Computed values

CsCl-type AlCo / rev-vdW-DF2 / DOS within ~0.2 eV of EF 0.436 states/eV per atom / Fermi velocity averaged over the Fermi surface 3.148 10⁵ m/s
ZrTa4C5 [R-3m], +3% biaxial strain in the (0001) plane / DFT (PBEsol) / DOS within ~0.2 eV of EF 0.274 states/eV per atom / E_strain 35.84 meV atom⁻¹ / mean in-plane normal stress in the tension-positive convention 16.84 GPa
orthorhombic GaVS₄ [Cmmm], pressurized to 7.5 GPa / DFT (PBEsol) / DOS within ~0.2 eV of EF 0.402 states/eV per atom
hexagonal WZrS₂Te₂ [P6̄m2], at the lattice parameters of WReS₂Te₂ / PBE+D3(BJ) / DOS within ~0.2 eV of EF 0.684 states/eV per atom
bcc Co / DFT-LDA / DOS within ~0.2 eV of EF 1.496 states/eV per atom / Fermi velocity averaged over the Fermi surface 3.146 10⁵ m/s / spin polarization near EF -81.33 % / maximum site-projected spin moment 1.744 Bohr magnetons / structural energy difference ΔE relative to the hcp phase 125.1 meV atom⁻¹ [experiment: Co (Im-3m): ordered moment = 1.7 μB (film, for Co)]
hexagonal Au₃Ni₃Sn₂ [P6̄m2] / DFT (PBEsol) / DOS within ~0.2 eV of EF 0.585 states/eV per atom
Pt4GeSi [C2/m], at 6 GPa / r2SCAN meta-GGA / DOS within ~0.2 eV of EF 0.232 states/eV per atom
monoclinic ordered WGe₀.₅Si₁.₅ [Cm], under uniaxial strain of -1% in the [001] direction / r2SCAN meta-GGA (remark: doubtful: the average over energy may be far from the value at the Fermi level itself, and can even change the other way) / DOS within ~0.2 eV of EF 0.084 states/eV per atom
hexagonal Mg₇Li [P6̄m2] / SCAN / DOS within ~0.2 eV of EF 0.354 states/eV per atom
hexagonal Ta₃C₂ [P6₃/mmc] / DFT (PBEsol) (remark: doubtful: the k-mesh, or the interpolation on it, may be too coarse) / DOS within ~0.2 eV of EF 0.573 states/eV per atom
monoclinic ZrTi₃Si₃Ge [Pm] / r2SCAN meta-GGA / DOS within ~0.2 eV of EF 0.273 states/eV per atom
V2Co3Cu3 [C2/m], -4.5% uniaxial strain along [001] / DFT-LDA / DOS within ~0.2 eV of EF 0.635 states/eV per atom
SnWS₂Se₂, ultrathin sheet / DFT (PBEsol) (remark: doubtful) / DOS within ~0.2 eV of EF 0.339 states/eV per atom
Hg2SbI [P3m1] / DFT (PBEsol) / DOS within ~0.2 eV of EF 0.381 states/eV per atom / Fermi velocity averaged over the Fermi surface 6.835 10⁵ m/s
MoReSe₄, ultrathin sheet / rSCAN / DOS within ~0.2 eV of EF 0.410 states/eV per atom
cubic Li₂AgBi [F4̄3m] / r2SCAN+SOC (remark: doubtful) / DOS within ~0.2 eV of EF 0.050 states/eV per atom